{"formula": "Rb2RhF6", "sg": "P-3m1", "case": "(11-20) surface, 5.9 Å film", "xc": "HSE06", "net magnetization [μB per atom]": 0.1}
{"formula": "Pb2CoTeO6", "sg": "C2/m", "case": "Ga substituting for Co, 1 in 4", "xc": "HSE06", "remark": "doubtful: the moment doesn't fit the electron count, so bands are partly filled on this k-mesh", "calculated max. energy gap near EF [eV]": 1.918, "calculated electronic gap between occupied and empty levels [eV]": 0.000, "net spin magnetic moment per cell [μ_B]": 8.5, "highest spin moment of any atom [μ_B]": 2.698}
{"formula": "ScZrP₂", "sg": "R-3m", "case": "(11-20) face, film 5.5 angstroms in thickness", "xc": "r2SCAN+SOC", "electron work function [eV]": 4.0}
{"formula": "nickel carbide", "sg": "R-3c", "case": "nickel-site iridium, substitution level 1/24", "xc": "SevenNet-0 (machine-learned potential)", "substitution energy [eV]": 0.5}
{"formula": "Nb3TiC2Ge2", "sg": "P3m1", "case": "neutral Ti interstitial, 32-atom cell", "xc": "r²SCAN", "average DOS within approximately ±0.4 eV of the Fermi level [states/eV per atom]": 0.421}
{"formula": "Co₃Ga₂Al", "sg": "P4/mmm", "case": "neutral aluminum vacancy, 24-atom supercell", "xc": "GGA-PBEsol", "average DOS within approximately ±0.4 eV of the Fermi level [states/eV per atom]": 0.551}
{"formula": "Sc₃Au₂Cu", "sg": "P4/mmm", "case": "(110) face, film 4.7 angstroms in thickness", "xc": "HSE06", "average DOS within approximately ±0.2 eV of the Fermi level [states/eV per atom]": 0.593}
{"formula": "Cu₃NbS₂Te₂", "sg": "Cmm2", "case": "tellurium-site iodine, substitution level 1/8", "xc": "GGA-PBEsol", "remark": "doubtful", "net spin magnetic moment per cell [μ_B]": 0.152, "highest spin moment of any atom [μ_B]": 0.050}
{"formula": "BP", "sg": "Fmm2", "xc": "LDA", "V/N [Å^3/atom]": 16, "lab value": "BP (F-43m): volume 11.68 Å³/atom (diffraction)"}
{"formula": "Mn₂Ga₂Si", "sg": "P-3m1", "xc": "GGA-PBEsol", "average DOS within approximately ±0.2 eV of the Fermi level [states/eV per atom]": 0.624, "spin polarisation in the vicinity of the Fermi level [%]": 31.58, "isotropic shear modulus μ (Hill approximation) [GPa]": 63.67, "Young's modulus (Voigt–Reuss–Hill average) [GPa]": 165.0, "elastic constant C11 [GPa]": 227.8, "elastic constant C12 [GPa]": 131.7}
{"formula": "Ba3SnN", "sg": "P63/mmc", "case": "neutral N vacancy, 30-atom cell", "xc": "GGA-PBEsol", "average DOS within approximately ±0.4 eV of the Fermi level [states/eV per atom]": 0.714}
{"formula": "Mg₂Sc₃Pd₃", "sg": "P6₃/mcm", "case": "scandium-site zirconium, substitution level 1/12", "xc": "r²SCAN", "average DOS within approximately ±0.4 eV of the Fermi level [states/eV per atom]": 0.707}